- ordered MgS0.2Se0.8 (Immm), uniaxial strain ∥ [010]: +3.6%: r2SCAN+rVV10 calculated lowest direct bandgap 2.606 eV
- ClIK (Cm): HISS calculated lowest direct bandgap 3.474 eV, Voigt–Reuss–Hill shear modulus 2.65 GPa, Hill Young's modulus EH 7.19 GPa, isotropic Poisson ratio (VRH) 0.358, longitudinal wave velocity of the polycrystalline aggregate 2.127 km/s, shear sound speed (polycrystalline) 0.999 km/s
- Pb2ZnO2I2 (C2/m): B3LYP calculated lowest direct bandgap 3.640 eV
- BeO (beryllium monoxide) (I4/m), +4.5% biaxial strain in (001), no Poisson relaxation: HSE calculated lowest direct bandgap 7.653 eV [expt.: unstrained BeO (wurtzite, P63mc): band gap 10.6 eV]
- CdPb6STe6 (R3m), (0001) biaxial strain, ε = -1.5%: DFT-LDA calculated lowest direct bandgap 0.611 eV
- Mg4PbSiO8 (P3m1): HSE calculated lowest direct bandgap 3.635 eV
- Se6SnTi2 (C2/m): HSE calculated lowest direct bandgap 0.789 eV
- Au2HgS3SeSi (Cm): GGA-PBEsol (remark: doubtful: it relaxed to a cell whose proportions differ from the given one's by over 8%) calculated lowest direct bandgap 0.244 eV
- Ag2CsF6Rh (R-3), uniaxial strain ∥ [11-20]: -0.8%: r²SCAN calculated lowest direct bandgap 2.378 eV
- CsHSe (P21/m): r2SCAN0 calculated lowest direct bandgap 4.627 eV
- wurtzite beryllium selenide, (11-20) biaxial strain, ε = +1.5%: DFT-LDA calculated lowest direct bandgap 3.641 eV [expt.: unstrained BeSe (zincblende, F-43m): smallest direct gap 5.5 eV (direct gap at zone centre)]
- I3Li6N (P-3m1): PBEsol+D3 calculated lowest direct bandgap 2.138 eV
- Cu3AgCl4 (I-42m), +1.6% biaxial strain in the (001) plane, other dimensions held: DFT-LDA calculated lowest direct bandgap 0.233 eV
- Li2Zn2AsP (Cm), +2.4% uniaxial strain along [100]: EV93 calculated lowest direct bandgap 1.319 eV
- HfO4Sr2 (Pbam), (001) biaxial strain, ε = -3%: HSE calculated lowest direct bandgap 5.002 eV, strain-induced change in total energy 21.73 meV per atom, mean in-plane stress σ∥ (positive = tensile) -8.065 GPa
- MnRhSnTi (F-43m): HSEsol calculated lowest direct bandgap 1.292 eV
- HIOSr (P63mc): DFT-LDA calculated lowest direct bandgap 3.485 eV
- Cd3Mg3S4Te2 (P3m1): HSE calculated lowest direct bandgap 1.518 eV, orientationally averaged effective hole mass (harmonic average) 0.489 m_0
- AsNOTh2 (P3m1), (0001) biaxial strain, ε = +1%: HSE calculated lowest direct bandgap 1.815 eV
- GaSb (gallium(III) antimonide) (R-3m), uniaxial [0001] strain of +2%, laterally clamped: r²SCAN (remark: doubtful: the gap is so narrow that the bands may be crossed or inverted) calculated lowest direct bandgap 0.082 eV [expt.: unstrained GaSb (F-43m): band gap 0.68 eV (300 K)]
- KLi2RbTe4Zr (P2): HSE calculated lowest direct bandgap 2.319 eV
- Al2GaP3 (Imm2), uniaxial strain ∥ [100]: +1%: B3LYP calculated lowest direct bandgap 3.309 eV
- Ag2Ba2F2SeTe (P4mm), (100) biaxial strain, ε = +3%: r2SCAN+D3(BJ)-ATM calculated lowest direct bandgap 1.559 eV
- Ag2HgGeS3Te (Cm), +3% biaxial strain in the (001) plane, other dimensions held: evGW0@r2SCAN (remark: doubtful) calculated lowest direct bandgap 0.633 eV